DFT results

a learned potential, on a structure that the potential relaxed and DFT didn't run on La3ZrSb3Te2 [P63/mcm, hexagonal] finished: volume after relaxation with a machine-learning interatomic potential instead of DFT = 28.31 Å³ per atom, E_f (MLIP energy and geometry, not DFT-relaxed) = -1.350 eV per atom, MLP-predicted formation energy with respect to competing phases for a structure relaxed by the MLP only, without DFT = 90 meV atom⁻¹
a learned potential, on a structure that the potential relaxed and DFT didn't run on NaSb7Te2 [R-3m] finished: volume after relaxation with a machine-learning interatomic potential instead of DFT = 29.42 Å³ per atom, E_f (MLIP energy and geometry, not DFT-relaxed) = -0.110 eV per atom, MLP-predicted formation energy with respect to competing phases for a structure relaxed by the MLP only, without DFT = 93 meV atom⁻¹
a learned potential, on a structure that the potential relaxed and DFT didn't run on La3Y2Ge3 [P63/mcm, hexagonal] finished: volume after relaxation with a machine-learning interatomic potential instead of DFT = 27.59 Å³ per atom, E_f (MLIP energy and geometry, not DFT-relaxed) = -0.803 eV per atom, MLP-predicted formation energy with respect to competing phases for a structure relaxed by the MLP only, without DFT = 32 meV atom⁻¹
a learned potential, on a structure that the potential relaxed and DFT didn't run on Ca2PtN3 [P4/mbm, tetragonal] finished: volume after relaxation with a machine-learning interatomic potential instead of DFT = 14.81 Å³ per atom, E_f (MLIP energy and geometry, not DFT-relaxed) = -0.298 eV per atom, MLP-predicted formation energy with respect to competing phases for a structure relaxed by the MLP only, without DFT = 261 meV atom⁻¹
a learned potential, on a structure that the potential relaxed and DFT didn't run on Hf2CSb2 [P-3m1, trigonal] finished: volume after relaxation with a machine-learning interatomic potential instead of DFT = 20.46 Å³ per atom, E_f (MLIP energy and geometry, not DFT-relaxed) = -0.711 eV per atom, MLP-predicted formation energy with respect to competing phases for a structure relaxed by the MLP only, without DFT = 68 meV atom⁻¹
a learned potential, on a structure that the potential relaxed and DFT didn't run on Rb4Hg3 [P63/m] finished: volume after relaxation with a machine-learning interatomic potential instead of DFT = 54.29 Å³ per atom, E_f (MLIP energy and geometry, not DFT-relaxed) = -0.121 eV per atom, MLP-predicted formation energy with respect to competing phases for a structure relaxed by the MLP only, without DFT = 54 meV atom⁻¹
a learned potential, on a structure that the potential relaxed and DFT didn't run on YInAs2O8 [I-4m2, tetragonal] finished: volume after relaxation with a machine-learning interatomic potential instead of DFT = 12.38 Å³ per atom, E_f (MLIP energy and geometry, not DFT-relaxed) = -2.212 eV per atom, MLP-predicted formation energy with respect to competing phases for a structure relaxed by the MLP only, without DFT = 30 meV atom⁻¹
a learned potential, on a structure that the potential relaxed and DFT didn't run on NaZnNi2O4 [C2/m, monoclinic] finished: volume after relaxation with a machine-learning interatomic potential instead of DFT = 9.42 Å³ per atom, E_f (MLIP energy and geometry, not DFT-relaxed) = -1.422 eV per atom, MLP-predicted formation energy with respect to competing phases for a structure relaxed by the MLP only, without DFT = 37 meV atom⁻¹
a learned potential, on a structure that the potential relaxed and DFT didn't run on Li2SO4 [P4/m, tetragonal] finished: volume after relaxation with a machine-learning interatomic potential instead of DFT = 13.88 Å³ per atom, E_f (MLIP energy and geometry, not DFT-relaxed) = -2.120 eV per atom, MLP-predicted formation energy with respect to competing phases for a structure relaxed by the MLP only, without DFT = 48 meV atom⁻¹ [measured: Li2SO4 (II, P21/c): formation enthalpy = -1434.4 kJ/mol; Li2SO4 (P21/c): volume = 11.70 Å³/atom (diffraction)]
a learned potential, on a structure that the potential relaxed and DFT didn't run on LaBi3S6 [P21/c] finished: volume after relaxation with a machine-learning interatomic potential instead of DFT = 24.99 Å³ per atom, E_f (MLIP energy and geometry, not DFT-relaxed) = -0.858 eV per atom, MLP-predicted formation energy with respect to competing phases for a structure relaxed by the MLP only, without DFT = 5 meV atom⁻¹
a learned potential, on a structure that the potential relaxed and DFT didn't run on Ba4Ti5P2O9 [P4/mmm] finished: volume after relaxation with a machine-learning interatomic potential instead of DFT = 14.69 Å³ per atom, E_f (MLIP energy and geometry, not DFT-relaxed) = -2.854 eV per atom, MLP-predicted formation energy with respect to competing phases for a structure relaxed by the MLP only, without DFT = 27 meV atom⁻¹
a learned potential, on a structure that the potential relaxed and DFT didn't run on LiZrNbN3 [Imm2] finished: volume after relaxation with a machine-learning interatomic potential instead of DFT = 10.65 Å³ per atom, E_f (MLIP energy and geometry, not DFT-relaxed) = -1.357 eV per atom, MLP-predicted formation energy with respect to competing phases for a structure relaxed by the MLP only, without DFT = 28 meV atom⁻¹
a learned potential, on a structure that the potential relaxed and DFT didn't run on Nb6As5Se8Br [P1] finished: volume after relaxation with a machine-learning interatomic potential instead of DFT = 18.78 Å³ per atom, E_f (MLIP energy and geometry, not DFT-relaxed) = -0.752 eV per atom, MLP-predicted formation energy with respect to competing phases for a structure relaxed by the MLP only, without DFT = 70 meV atom⁻¹
a learned potential, on a structure that the potential relaxed and DFT didn't run on Ba8Ge [I4/mmm, tetragonal] finished: volume after relaxation with a machine-learning interatomic potential instead of DFT = 52.71 Å³ per atom, E_f (MLIP energy and geometry, not DFT-relaxed) = -0.068 eV per atom, MLP-predicted formation energy with respect to competing phases for a structure relaxed by the MLP only, without DFT = 127 meV atom⁻¹
a learned potential, on a structure that the potential relaxed and DFT didn't run on SnF2 [P21] finished: volume after relaxation with a machine-learning interatomic potential instead of DFT = 19.36 Å³ per atom, E_f (MLIP energy and geometry, not DFT-relaxed) = -2.347 eV per atom, MLP-predicted formation energy with respect to competing phases for a structure relaxed by the MLP only, without DFT = 20 meV atom⁻¹ [measured: SnF2 (C2/c): formation enthalpy = -672.1 kJ/mol (at 298 K, by solution calorimetry); SnF2 (P212121): volume = 18.11 Å³/atom (diffraction)]
a learned potential, on a structure that the potential relaxed and DFT didn't run on CsRu2Pd2As3 [P4mm, tetragonal] finished: volume after relaxation with a machine-learning interatomic potential instead of DFT = 20.76 Å³ per atom, E_f (MLIP energy and geometry, not DFT-relaxed) = -0.324 eV per atom, MLP-predicted formation energy with respect to competing phases for a structure relaxed by the MLP only, without DFT = 107 meV atom⁻¹
a learned potential, on a structure that the potential relaxed and DFT didn't run on KYRh4O8 [P-1, triclinic] finished: volume after relaxation with a machine-learning interatomic potential instead of DFT = 13.00 Å³ per atom, E_f (MLIP energy and geometry, not DFT-relaxed) = -1.530 eV per atom, MLP-predicted formation energy with respect to competing phases for a structure relaxed by the MLP only, without DFT = 46 meV atom⁻¹
a learned potential, on a structure that the potential relaxed and DFT didn't run on La3NiN [Pnma, orthorhombic] finished: volume after relaxation with a machine-learning interatomic potential instead of DFT = 23.58 Å³ per atom, E_f (MLIP energy and geometry, not DFT-relaxed) = -0.700 eV per atom, MLP-predicted formation energy with respect to competing phases for a structure relaxed by the MLP only, without DFT = 4 meV atom⁻¹
a learned potential, on a structure that the potential relaxed and DFT didn't run on Li3TlBi2 [Cmce] finished: volume after relaxation with a machine-learning interatomic potential instead of DFT = 25.92 Å³ per atom, E_f (MLIP energy and geometry, not DFT-relaxed) = -0.347 eV per atom, MLP-predicted formation energy with respect to competing phases for a structure relaxed by the MLP only, without DFT = 96 meV atom⁻¹
a learned potential, on a structure that the potential relaxed and DFT didn't run on YNbC2 [I41/amd, tetragonal] finished: volume after relaxation with a machine-learning interatomic potential instead of DFT = 13.04 Å³ per atom, E_f (MLIP energy and geometry, not DFT-relaxed) = -0.488 eV per atom, MLP-predicted formation energy with respect to competing phases for a structure relaxed by the MLP only, without DFT = 105 meV atom⁻¹
a learned potential, on a structure that the potential relaxed and DFT didn't run on Li2SrPtBe2 [P-3m1, trigonal] finished: volume after relaxation with a machine-learning interatomic potential instead of DFT = 18.32 Å³ per atom, E_f (MLIP energy and geometry, not DFT-relaxed) = -0.274 eV per atom, MLP-predicted formation energy with respect to competing phases for a structure relaxed by the MLP only, without DFT = 92 meV atom⁻¹
a learned potential, on a structure that the potential relaxed and DFT didn't run on YNiPt3Cu [P-6m2, hexagonal] finished: volume after relaxation with a machine-learning interatomic potential instead of DFT = 16.24 Å³ per atom, E_f (MLIP energy and geometry, not DFT-relaxed) = -0.600 eV per atom, MLP-predicted formation energy with respect to competing phases for a structure relaxed by the MLP only, without DFT = 74 meV atom⁻¹
a learned potential, on a structure that the potential relaxed and DFT didn't run on Na2Pd4TlIn [P4/mmm] finished: volume after relaxation with a machine-learning interatomic potential instead of DFT = 16.93 Å³ per atom, E_f (MLIP energy and geometry, not DFT-relaxed) = -0.324 eV per atom, MLP-predicted formation energy with respect to competing phases for a structure relaxed by the MLP only, without DFT = 51 meV atom⁻¹